{"compound": "rhombohedral In3Al4P3As4", "space_group": "R3m", "system": "+1.6% biaxial strain in the (0001) plane", "method": "GFN1-xTB (tight binding)", "cell volume per atom [A^3/atom]": 23.9}
{"compound": "monoclinic Zr4Si3Ge", "space_group": "P2/m", "method": "PET-OMAD-S (machine-learned potential)", "cell volume per atom [A^3/atom]": 17.9}
{"compound": "monoclinic SbNb2AsO10", "space_group": "Pm", "system": "+1.2% biaxial strain in the (001) plane", "method": "r²SCAN", "cell volume per atom [A^3/atom]": 13.2}
{"compound": "tetragonal hafnium niobium nitride HfNb4N5", "space_group": "I4/mmm", "system": "at 3 GPa", "method": "PET-OMat-S (machine-learned potential)", "cell volume per atom [A^3/atom]": 11.1}
{"compound": "rhombohedral TlGaSeTe", "space_group": "R3m", "method": "PET-OMAD-S+D3(BJ) (machine-learned potential)", "cell volume per atom [A^3/atom]": 27.9}
{"compound": "rhombohedral Ba4MgCdSn2 intermetallic", "space_group": "R-3m", "method": "r²SCAN", "cell volume per atom [A^3/atom]": 38.5}
{"compound": "orthorhombic tungsten tantalum silicide WTaSi4", "space_group": "Cmme", "method": "GGA-PBE", "cell volume per atom [A^3/atom]": 14.3}
{"compound": "tetragonal GeBi2Te4", "space_group": "I-4m2", "method": "MACE-MPA-0 (machine-learned potential)", "cell volume per atom [A^3/atom]": 33.9, "measured": "GeBi2Te4 (R-3m): volume 29.61 Å³/atom (diffraction)"}